formula & space group & case & theory & remark & result & experiment \\
\hline
La2Mn3RhP4 & P-4m2 & - & DFT-r2SCAN & - & average DOS within approximately ±0.4 eV of the Fermi level 0.757 states/eV per atom & - \\
Rh$_{3}$Sc & Pm$\bar{3}$m & (111) surface, 4.5 Å thick film & DFT-r2SCAN & - & γ$_{surf}$ 2.0 J/m² & - \\
Al$_{6}$PtRh$_{5}$ & C2/m & substitutional zinc impurity at the aluminum site (next to 6 Al, 1 Pt and 7 Rh), 1 out of 18 & DFT-r2SCAN & - & average DOS within approximately ±0.4 eV of the Fermi level 0.324 states/eV per atom & - \\
In$_{6}$NiRh$_{5}$ & P2/m & neutral rhodium-site vacancy (site 2 of 3), 24-atom host supercell & WC & - & average DOS within approximately ±0.4 eV of the Fermi level 0.474 states/eV per atom & - \\
In2Ga3P2Sb3 & Cm & - & DFT-HSE06 & - & minimum distance between any two atoms 2.380 Å & - \\
cubic perovskite SrSiO$_{3}$ & - & substitutional bismuth impurity at the strontium site, 1 out of 8 & AM05 & doubtful & total magnetization of the cell 0.250 μB; maximum atom-resolved spin moment 0.018 μB & - \\
Ru3PtZn & C2/c & - & DFT-r2SCAN & - & ΔE$_{f}$ 0.0 eV/atom & - \\
LiNaO$_{2}$ & P6$_{3}$/mmc & (11$\bar{2}$0) surface, 8.2 Å thick film & WC & - & VBM depth below vacuum 3.3 eV & - \\
orthorhombic La$_{2}$ScTaO$_{7}$ & Imma & Cd$_{\mathrm{Sc}}$ defect, 1 of 4 replaced & DFT-HSE06 & - & calculated widest band gap in the vicinity of the Fermi level 3.805 eV; calculated electronic gap between occupied and empty levels 0.795 eV; total magnetization of the cell 1 μB; maximum atom-resolved spin moment 0.306 μB & - \\
AgRh$_{2}$Si & P4/mmm & - & DFT-PBEsol & - & bulk elastic modulus 200 GPa & - \\
1T-TaS2 & P-3m1 & sheet, 2 layers & vdW-DF-cx & - & vacuum work function 5.2 eV & TaS2 (P-3m1): work function 5.2 eV \\
BiIn$_{2}$Se & Fddd & - & BEEF-vdW & - & average DOS within approximately ±0.4 eV of the Fermi level 0.340 states/eV per atom & - \\
RhTa$_{4}$ & I4/m & (110) surface, 10.1 Å thick film & DFT-HSE06 & - & vacuum work function 4.0 eV & - \\
TaHf$_{2}$Se$_{3}$Te$_{3}$ & Cm & neutral tellurium-site vacancy (next to 2 Hf and 1 Ta), 27-atom host supercell & r²SCAN+D3(BJ) & - & mean radial displacement of the defect's first coordination shell (positive outward) 0.343 Å; largest atomic shift in the host crystal 0.464 Å & - \\
Pt$_{3}$Te$_{8}$ & R$\bar{3}$ & (0001) surface, 10.8 Å thick film & r²SCAN+SOC & - & vacuum work function 4.8 eV & - \\
CsKSiH6 & F-43m & (110) surface, 11.4 Å film & PBEsol+D3(BJ) & - & calculated minimum direct band gap 2.181 eV & - \\
CoRuTa$_{2}$Si$_{2}$ & R$\bar{3}$m & - & DFT-PBEsol & - & lowest zone-center optical phonon frequency (negative if imaginary) 126.9 cm-1 & - \\
Al$_{2}$AuMg$_{8}$ & Immm & neutral hydrogen interstitial, 44-atom host supercell & r²SCAN+SOC & - & average DOS within approximately ±0.4 eV of the Fermi level 0.310 states/eV per atom & - \\
CuYAs$_{2}$ & C2/m & - & DFT-r2SCAN & - & average DOS within approximately ±0.4 eV of the Fermi level 0.190 states/eV per atom & - \\
Mg2Zn3S2O3 & P1 & - & r²SCAN+D3(BJ)-ATM & - & ΔE$_{f}$ -1.7 eV/atom & - \\
SnGe$_{3}$O$_{8}$ & C2/m & neutral native oxygen interstitial, 36-atom cell, chemical potentials of the pure elements & DFT-r2SCAN & - & formation energy E$_{f}$ 3.3 eV & - \\
Ti$_{4}$CO & I4$_{1}$md & (110) surface, 7.4 Å thick film & DFT-HSE06 & doubtful: it includes the strain energy of another functional's geometry & γ$_{surf}$ 2.9 J/m² & - \\
Co2Ag3Cu3 & C2/m & - & MACE-MPA-0 (machine-learned potential) & - & volume 14 Å^3/atom & - \\
Cu$_{3}$AsTe$_{4}$ & Pmn2$_{1}$ & (110) surface, 10.9 Å thick film & DFT-r2SCAN & - & γ$_{surf}$ 0.3 J/m² & - \\